Calculated properties

Cd3Zn2S5 (space group Cm), (010) surface, 7.9 Å film / DFT (PBEsol) / ionization energy 6.00 eV
B2 KI, (110) surface plane, t_film = 6.1 Å / DFT (PBE) / ionization energy 5.11 eV; vs measured: KI (Fm-3m): ionisation energy 7.19 eV (photoelectric threshold)
ScInO3 (space group R3c) / DFT (PBEsol) / bulk modulus 176 GPa
CuPt-ordered InAs0.5Sb0.5 (space group No. 160), (11-20) surface plane, t_film = 8.9 Å / PBEsol+D3(BJ) (remark: doubtful: it includes the strain energy of another functional's geometry) / surface energy 0.67 J/m2
cubic HgCsCl3 / DFT (PBEsol) (remark: doubtful) / volume 29.4 Å³/atom; vs measured: volume 32.20 Å³/atom (diffraction)
ordered Ga0.5Al0.5N (space group No. 115), (100) surface plane, t_film = 11.0 Å / DFT (PBEsol) / mean distance to the nearest neighbour 1.881 Å / distance between the film's outermost nuclei 9.498 Å / shortest distance between two atoms 1.793 Å
GeBi2Te4 (space group No. 166), ultrathin sheet, N = 2 layers / HSE03 / electron affinity 4.20 eV
ordered GaSb0.25As0.75 (space group No. 215), neutral point defect V_Ga, relative to the pure elements, supercell of 32 atoms / r2SCAN meta-GGA (remark: doubtful: it includes the strain energy of another functional's geometry) / formation energy 3.46 eV
TaBaO3 (space group No. 221) / DFT (PBE) / density of states within about 0.4 eV of the Fermi level 0.227 states/eV per atom
VHf3N4 (space group No. 166) / RPBE / density of states within about 0.4 eV of the Fermi level 0.446 states/eV per atom
Na6AsPS8 (space group No. 81), neutral point defect As_S (next to 1 P), 32-atom simulation cell / r2SCAN meta-GGA / mean outward shift of the defect site's first shell of neighbours 0.063 Å / largest shift of a host atom 0.216 Å
InAl3Ga4O12 (space group No. 146) / MACE-MPA-0 (machine-learned potential) / bulk modulus 201 GPa